First-principles data

optB88-vdW predicts that MoGeSi(100) (space group I4mm, tetragonal) (8.2 Å thick film) (remark: doubtful: it includes the strain energy of another functional's geometry) has a surface energy of 2.23 J/m^2.
PET-MAD-S 1.6 (machine-learned potential) predicts that RuB2 (space group Pmmn) has a V/N of 9.0 A^3/atom. As measured, it has a volume of 8.97 Å³/atom (diffraction).
hybrid DFT (HSE06) predicts that a sheet of MoS₂ has an ionization potential (IP) of 6.37 eV.
DFT (PBE) predicts that the (100) surface of CoNiAl2 (space group I4/mmm) (4.1 Å film) has an electronic density of states near the Fermi level (within about 0.2 eV) of 0.806 states/eV per atom and a largest on-site spin moment of 0.000 μB.
PET-OMat-S (machine-learned potential) gives a neutral Ge-on-Si antisite (next to 1 Ge and 3 Sn) in Si3Ge2Sn (space group P3m1) (24-atom cell, from the pure elements) a formation energy of -0.06 eV.
DFT (r2SCAN) predicts that Na₂SnBi₅ (space group I4/mmm, tetragonal) has an electronic density of states near the Fermi level (within about 0.4 eV) of 0.509 states/eV per atom.
DFT (PBE) predicts that Al₂GaAs₃ (space group Cmc2₁, orthorhombic) has a hole effective mass (harmonic mean over directions) of 0.210 mₑ, a G_VRH of 39.12 GPa, a modulus of elasticity (Hill average) of 97.80 GPa, a highest phonon frequency at q = 0 for the cell used in the calculation of 345.4 cm^-1 and an enthalpy of mixing ΔH_mix from the P63mc end members GaAs and AlAs of 2.908 meV per atom.
DFT (PBE) predicts that V₂ZnAl(110) (space group P4/mmm, tetragonal) (7.3 Å thick film) has a surface energy of 2.02 J/m^2.
PBE+D4 gives a sheet of CuTe2Cl (space group P21/c) (2 layers) an ionization potential (IP) of 5.03 eV.
DFT (PBE) gives an In substitutional on Sn (InSn) (next to 4 Ge) in Sn₂Ge₇Si₃ (space group P3m1, trigonal) (25% In-doped) (remark: doubtful) a net μ_spin per cell of 0.343 μB and a largest on-site spin moment of 0.111 μB.
DFT (PBE) gives an I substitutional on Se (ISe) (site 3 of 3) in a sheet of W₂MoS₃Se₃ (11.1% I-doped) (remark: doubtful) an ionization potential (IP) of 3.99 eV.
DFT (PBE) gives Hf₃CN₂ (space group I4/mmm, tetragonal) a calculated E_gap of 0.00 eV.
DFT (r2SCAN) gives a Ta substitutional on W (TaW) (site 1 of 2) in TiW₄Ru₅ (space group P4/mmm, tetragonal) (12.5% Ta-doped) a lattice parameter along the a axis of 2.888 Å, a unit-cell edge length c of 17.76 Å, a ⟨d⟩ from the doped site to its 12 NNs of 2.804 Å and a lattice volume change on a per-atom basis of 0.577 %.
DFT (PBE) gives the neutral C vacancy (VC) (next to 1 Ge and 3 Si) in Ge₃Si₂C (space group Cm, monoclinic) (supercell of 36 atoms) an electronic density of states near the Fermi level (within about 0.4 eV) of 0.126 states/eV per atom.
DFT (PBE) gives a Pt substitutional on Rh (PtRh) in RhCuAl₄ (space group I422, tetragonal) (sublattice concentration 1/4) a lattice parameter along the a axis of 6.064 Å, a unit-cell edge length c of 5.024 Å, a ⟨d⟩ from the doped site to its 10 NNs of 2.606 Å and a lattice volume change on a per-atom basis of 0.514 %.
PET-OMAD-S (machine-learned potential) gives LiCaAlF₆(112̄0) (space group P312, trigonal) (7.5 Å thick film) a surface energy of 0.73 J/m^2.
DFT (PBE) gives the (001) surface of Nb4AlTe8 (space group F-43m) (5.6 Å film) a work function Φ of 4.78 eV.
DFT (r2SCAN) predicts that the (010) surface plane of lautite (CuAsS) (space group Pnma, orthorhombic) (7.7 Å thick film) has an electronic density of states near the Fermi level (within about 0.2 eV) of 0.295 states/eV per atom.
DFT (PBEsol) gives TiWCP(112̄0) (space group R3m, rhombohedral) (4.7 Å thick film) an electronic density of states near the Fermi level (within about 0.2 eV) of 0.555 states/eV per atom.
DFT (PBEsol) gives a (001) film of BaCl2 (about 9 Å thick, with Br for the outermost Cl) an ionization potential (IP) of 6.85 eV.
DFT (PBEsol) gives Sc₃InN₄(110) (space group P4/mmm, tetragonal) (9.0 Å thick film) an EA of 2.95 eV.
PW91 gives HfZrZn₂(110) (space group P4mm, tetragonal) (8.7 Å thick film) (remark: doubtful: it includes the strain energy of another functional's geometry) a surface energy of 1.44 J/m^2.
rVV10 predicts that a sheet of α-SnSe (space group Pnma, orthorhombic) (1 ML) has a mean distance to the closest neighbouring atom of 2.756 Å, a distance between the outermost atomic planes of 2.826 Å, a lattice parameter along the a axis of 4.318 Å and a cell length b of 4.439 Å.
SevenNet-0 (machine-learned potential) gives a neutral Cu-on-Al antisite (CuAl) (next to 5 Al and 6 Cu) in eta2-AlCu (30-atom host supercell, Al-rich regime) a formation energy of 0.77 eV.
DFT (r2SCAN) gives wurtzite GaP(101̄0) (space group P6₃mc, hexagonal) (16.6 Å thick film) a calculated E_gap of 1.64 eV. Experiment gives GaP (P63mc) a band gap of 2.19 eV (nanostructure, film, 10 K, photoluminescence excitation).
DFT (PBE) gives CoCuAl(110) (space group F4̄3m, cubic) (5.9 Å thick film) (remark: doubtful) a surface energy of 1.20 J/m^2.
DFT (r2SCAN) predicts that GaAl₂P₃ (space group P3m1, trigonal) has a calculated direct band gap of 2.526 eV.
DFT (PBEsol) gives the neutral Te vacancy (VTe) (site 3 of 5) in a sheet of Bi₂Sb₂SeTe₅ (20-atom supercell, elemental reference states) a formation energy of 1.81 eV.
DFT (LDA) gives a (0001) film of Fe₃Co₂ (slab thickness ca. 8 Å, Miller indices {111} in the underlying cubic lattice, Ni substitution at the outermost Co positions) an electronic density of states near the Fermi level (within about 0.2 eV) of 0.989 states/eV per atom, an electron spin polarization in an energy window around E_F of -65.73 % and a largest on-site spin moment of 2.697 μB.
PET-MAD-S 1.6+D3(BJ) (machine-learned potential) predicts that In₂Ga₃AlAs₃P₃ (space group P1, triclinic) has a formation energy from the elements of -0.45 eV per atom.
DFT (LDA) predicts that InGaAlAs₃(112̄0) (space group P3m1, trigonal) (4.1 Å thick film) has a mean distance to the closest neighbouring atom of 2.419 Å, a slab thickness d between the centres of the outermost atoms of 2.796 Å and a shortest interatomic contact of 2.383 Å.
Stillinger-Weber (force field) gives CdHg₃STe₃ (space group R3m, rhombohedral) a V/N of 31.4 A^3/atom.